Simulation summary

Ti3Mo2Zr3C8 (P3m1) by r²SCAN (remark: without LO-TO splitting) => highest-frequency Γ mode without LO–TO splitting 746 cm⁻¹
Sr<sub>2</sub>BN<sub>2</sub>Cl (R-3m) by PET-OMat-S (machine-learned potential) (remark: without LO-TO splitting) => highest-frequency Γ mode without LO–TO splitting 1735 cm⁻¹
Cs<sub>4</sub>BiAsSb<sub>4</sub> (Fmm2) by PET-MAD-S 1.6 (machine-learned potential) (remark: without LO-TO splitting) => highest-frequency Γ mode without LO–TO splitting 220 cm⁻¹
CsRbSn<sub>2</sub>O<sub>3</sub> (C2), at the lattice parameters of CsKSn<sub>2</sub>O<sub>3</sub> by r²SCAN (remark: without LO-TO splitting) => highest-frequency Γ mode without LO–TO splitting 676 cm⁻¹
wurtzite ZnSe, at 4 gigapascals by PET-OMAD-S (machine-learned potential) (remark: without LO-TO splitting) => highest-frequency Γ mode without LO–TO splitting 235 cm⁻¹; vs expt.: ZnSe (zinc blende, F-43m) at ambient pressure: highest zone-centre phonon = 205 cm⁻¹ (powder, 300 K, Raman scattering)
Ga3PAsSb (Cm) by r²SCAN (remark: without LO-TO splitting) => highest-frequency Γ mode without LO–TO splitting 353 cm⁻¹
MgSe (P4<sub>2</sub>/mnm), (100) in-plane biaxial strain of -0.8% by PBEsol+D4 (remark: without LO-TO splitting) => highest-frequency Γ mode without LO–TO splitting 316 cm⁻¹
VRuIr<sub>6</sub> (P4/mmm) by PBEsol (remark: without LO-TO splitting) => highest-frequency Γ mode without LO–TO splitting 234 cm⁻¹
Mg8SeSTe6 (Pm, #6), uniaxially strained by +2% along [010] by HISS (remark: without LO-TO splitting) => highest-frequency Γ mode without LO–TO splitting 316 cm⁻¹
Nb2Co (I4/mcm), -3% biaxial strain in the (110) plane by PBEsol (remark: without LO-TO splitting) => highest-frequency Γ mode without LO–TO splitting 356 cm⁻¹
C<sub>2</sub>INO (P-1), at 4 gigapascals by r2SCAN+D3(BJ) (remark: without LO-TO splitting) => highest-frequency Γ mode without LO–TO splitting 2273 cm⁻¹
FeGa2Te4 (P-42m), -3.6% uniaxial strain along [001], other dimensions held by PET-OMat-S (machine-learned potential) (remark: not the ground state; without LO-TO splitting) => highest-frequency Γ mode without LO–TO splitting 222 cm⁻¹
AgCu2AsTe4 (I-42m), +1.6% biaxial strain in the (001) plane, other dimensions held by r²SCAN (remark: without LO-TO splitting) => highest-frequency Γ mode without LO–TO splitting 187 cm⁻¹
Ag<sub>2</sub>Al (P2<sub>1</sub>/m) by HISS (remark: without LO-TO splitting) => highest-frequency Γ mode without LO–TO splitting 260 cm⁻¹
MgAgPdZn (F-43m) by PBEsol (remark: without LO-TO splitting) => highest-frequency Γ mode without LO–TO splitting 269 cm⁻¹
TiAs2O6Cl2 (P-3) by r2SCAN+D3(BJ) (remark: without LO-TO splitting) => highest-frequency Γ mode without LO–TO splitting 949 cm⁻¹